- Na2CdSnS4 (C2): PBE+D3 calculated least direct gap 1.91 eV
- RbAuI3 (C2/m): HSE06+D3 calculated least direct gap 1.06 eV
- CsSc(SeO3)2 (Pnma): HSEsol calculated least direct gap 5.89 eV; vs experiment: optical gap = 5.2 eV (298 K, UV-vis diffuse reflectance)
- Ta3N5 (Cmcm), on the r2SCAN structure: G0W0 from r2SCAN calculated least direct gap 2.45 eV
- paraelectric antimony sulfide iodide: r2SCAN0 calculated least direct gap 3.32 eV; vs experiment: smallest direct gap = 1.88 eV (paraelectric, along c, 298 K, E parallel to c, absorption edge)
- AgCd2GaS4 (Pmn2_1): PBE0 calculated least direct gap 2.88 eV; vs experiment: band gap = 2.28 eV (single crystal, 297 K, optical absorption edge)
- marcasite-type ruthenium diarsenide (Pnnm): r2SCAN-L calculated least direct gap 0.82 eV
- calomel (dimercury dichloride), on the r2SCAN+rVV10 structure: an optimally tuned hybrid with spin-orbit coupling calculated least direct gap 4.74 eV
- rutile manganese difluoride, on the r2SCAN+U structure: LC-ωPBE calculated least direct gap 10.40 eV; vs experiment: band gap = 9.0 eV (rutile)
- PbFeO(BO3) (Pnma): rVV10 calculated least direct gap 0.24 eV
- M'-yttrium tantalate (P2/c): revPBE calculated least direct gap 4.47 eV; vs experiment: YTaO4 (C2/c): band gap = 5.0 eV (transmittance)
- OsGe2 (C2/m): r2SCAN0 calculated least direct gap 1.64 eV
- CsCl-type TlBr (Pm-3m), on the r2SCAN+rVV10 structure: G0W0 from r2SCAN calculated least direct gap 3.27 eV; vs experiment: smallest direct gap = 3.02 eV
- dwornikite (NiSO4·H2O): B3LYP calculated least direct gap 5.25 eV
- lead metasilicate (P2/c): r2SCAN+D3 calculated least direct gap 3.52 eV
- SrBi2Nb2O9 (Cmc21), on the r2SCAN structure: QSGW calculated least direct gap 4.82 eV; vs experiment: band gap = 3.43 eV (orthorhombic)
- K3B6O10Br (R3m): GGA-PBEsol calculated least direct gap 5.20 eV
- CsCdInTe3 (C2/c), on the r2SCAN+rVV10 structure: B3LYP calculated least direct gap 2.40 eV; vs experiment: band gap = 1.78 eV (direct)
- spinel cadmium ferrite (Fd-3m): HSE calculated least direct gap 3.45 eV; vs experiment: CdFe2O4 (alloy, Fd-3m): smallest direct gap = 2.1 eV (film, 130 nm, optical absorption)
- trigonal Te (P3121), on the r2SCAN+rVV10 structure: HSE06 with spin-orbit coupling calculated least direct gap 0.38 eV; vs experiment: band gap = 0.33 eV (hexagonal)
- silver orthoperiodate (R-3c): r²SCAN calculated least direct gap 0.37 eV; vs experiment: band gap = 1.4 eV (optical)
- Li2In2SiSe6 (Cc): HSE calculated least direct gap 2.51 eV; vs experiment: band gap = 2.54 eV (powder)
- Th2Se5 (Pbcn), on the r2SCAN structure: HSE06 with spin-orbit coupling calculated least direct gap 1.40 eV